DFT results

* AgCuAl2 (P2/m), -1.2% biaxial strain in the (001) plane: PET-OMAD-S (machine-learned potential) (remark: without LO-TO splitting) highest-frequency Γ mode without LO–TO splitting 368 cm⁻¹
* Li$_{2}$Fe$_{2}$PAs (#99), ferromagnetic configuration: PBEsol total magnetic moment per atom 0.00 Bohr magnetons per atom
* Rb$_{4}$PF (#187): PET-MAD-S 1.6 (machine-learned potential) (remark: without LO-TO splitting) highest-frequency Γ mode without LO–TO splitting 191 cm⁻¹
* sapphire (Al$_{2}$O$_{3}$), P = 5 GPa: LDA lowest zone-center optical phonon frequency (negative if imaginary) 317.8 cm⁻¹
* Mo$_{2}$AlNi (#25), P = 8 GPa: PBEsol cell length a 2.654 Å, cell parameter along the b axis 4.312 Å, lattice constant c 4.689 Å, theoretical density 8.590 g cm⁻³, average nearest-neighbour interatomic distance 2.557 Å
* Zr$_{2}$TaMoC$_{4}$ (#12), +1.5% (100) biaxial strain: RPBE DOS within ~0.2 eV of E$_{F}$ 0.376 states/eV per atom
* Mo$_{4}$S$_{5}$Se$_{3}$ (#6), Pm site ordering, fraction of unlike pairs = 35%: GFN1-xTB (tight binding) (remark: doubtful: it relaxed to a cell whose proportions differ from the given one's by over 8%) volume per atom 18.7 A^3/atom
* Pb6S5Se (P-6m2): PET-MAD-S 1.6 (machine-learned potential) lowest zone-center optical phonon frequency (negative if imaginary) 21.86 cm⁻¹
* Li$_{2}$TaNbO$_{6}$ (#5), -4.5% (001) biaxial strain: PBE (remark: doubtful) harmonic average of the effective mass of holes over crystal directions 1.477 mₑ
* CdSnO$_{3}$ (#12), (010) in-plane biaxial strain of +2%, no out-of-plane cell relaxation: LDA (remark: doubtful: the gap is so narrow that the bands may be inverted) harmonic average of the effective mass of holes over crystal directions 2.741 mₑ
* NdPt5 (P6/mmm), +1% uniaxial strain along [0001]: PBE volume per atom 18.8 A^3/atom [measured: unstrained NdPt5 (P6/mmm): volume 18.12 Å³/atom (diffraction)]
* Li3CrF6 (P-4n2): PBE+U cell length a 4.838 Å, lattice constant c 8.905 Å
* SbI3 (P63), -3.6% uniaxial strain along [11-20], other dimensions held: HSE06@PBE calculated direct gap E$_{g}$,dir 2.327 eV [measured: unstrained SbI3 (R-3): band gap 2.2 eV]
* Ni (Fm-3m): PBEsol total magnetic moment per atom 0.62 Bohr magnetons per atom [measured: saturation moment per atom 0.616 μB]
* GeSi$_{6}$C$_{7}$ (#160): rev-vdW-DF2 DOS within ~0.4 eV of E$_{F}$ 0.205 states/eV per atom
* HfMoN$_{2}$ (#187), P = 3 GPa: PBEsol cell length a 2.918 Å, lattice constant c 5.754 Å, theoretical density 11.84 g cm⁻³, average nearest-neighbour interatomic distance 2.183 Å, minimum distance from N to its nearest neighbors 2.149 Å, longest center-to-vertex distance in the N coordination polyhedron 2.283 Å
* macedonite (PbTiO$_{3}$), +2.4% (100) biaxial strain: HSE06 (remark: doubtful: it includes the strain energy of another functional's geometry) E$_{strain}$ 1.769 meV atom⁻¹
* HfSiO$_{4}$ (#12): PET-OMat-S (machine-learned potential) (remark: without LO-TO splitting) highest-frequency Γ mode without LO–TO splitting 823 cm⁻¹ [measured: HfSiO4 (I41/amd): highest zone-centre phonon 1018 cm⁻¹ (Raman spectroscopy)]
* Al$_{5}$P$_{2}$As$_{2}$Sb (#119): LDA volume per atom 22.6 A^3/atom
* SiSn (#12): r²SCAN Hill-averaged shear modulus G$_{H}$ 42.16 GPa, isotropic Young's modulus in the Voigt–Reuss–Hill (VRH) scheme 103.6 GPa, Poisson's ratio (Voigt–Reuss–Hill average) 0.229, Vickers hardness (empirical model) 6.366 GPa, longitudinal sound velocity v$_{l}$ (polycrystalline) 5.152 km s⁻¹
* Ba$_{2}$SrWO$_{6}$ (#148), ε = +1% along [0001], all other strain components zero: r²SCAN average nearest-neighbour interatomic distance 2.143 Å, minimum distance from Ba to its nearest neighbors 2.706 Å, longest center-to-vertex distance in the Ba coordination polyhedron 3.140 Å
* WMoO$_{6}$ (#25), +1% (010) biaxial strain: PBEsol volume per atom 14.2 A^3/atom
* MnP-type NiSi (Pnma), +1% biaxial strain in the (001) plane: PBE longest center-to-vertex distance in the Si coordination polyhedron 2.705 Å, strain perpendicular to the (001) plane -1.091 %
* Cu$_{2}$Sc$_{2}$S$_{3}$Se (#5), uniaxial strain ε = -1% along [100]: PBEsol volume per atom 20.9 A^3/atom
* calcite-type ScBO$_{3}$, +1.2% (0001) biaxial strain: PBE cell length a 4.848 Å, lattice constant c 15.26 Å, theoretical density 3.328 g cm⁻³, average nearest-neighbour interatomic distance 1.544 Å, minimum distance from B to its nearest neighbors 1.392 Å, longest center-to-vertex distance in the B coordination polyhedron 1.392 Å [measured: unstrained ScBO3 (R-3c): a = 4.754, c = 15.277 Å (powder, X-ray diffraction at ambient conditions); unstrained ScBO3 (calcite type, R-3c): density 3.45 g/cm³]
* L12 AgPt$_{3}$ (#221), uniaxial strain ε = -3% along [001]: PBEsol volume per atom 15.2 A^3/atom [measured: unstrained AgPt3 (Pm-3m): volume 14.83 Å³/atom (diffraction)]
* VW3MoC4N (Cm), +2.25% uniaxial strain along [100]: MACE-MPA-0 (machine-learned potential) volume per atom 10.1 A^3/atom
* delta-AuSn (P63/mmc), +2% uniaxial strain along [11-20], other dimensions held: PBEsol DOS within ~0.2 eV of E$_{F}$ 0.325 states/eV per atom, Fermi velocity averaged over the Fermi surface 11.35 10⁵ m/s, E$_{strain}$ 2.878 meV atom⁻¹, applied uniaxial stress (σ > 0 for tension) 2.093 GPa
* PbZnSe2 (P63mc): PBE (remark: doubtful: it includes the strain energy of another functional's geometry) ΔH$_{f}$ -0.53 eV atom⁻¹
* Sn$_{2}$HfTiO$_{6}$ (#123): MACE-MPA-0 (machine-learned potential) volume per atom 13.4 A^3/atom
* HfZr2TiO8 (P-4m2), at 8 GPa: PBEsol volume per atom 10.3 A^3/atom
* rock salt MgSe, (111) in-plane biaxial strain of +2.4%, no out-of-plane cell relaxation: PBE E$_{strain}$ 10.43 meV atom⁻¹, mean in-plane stress σ$_{∥}$ (positive = tensile) 3.240 GPa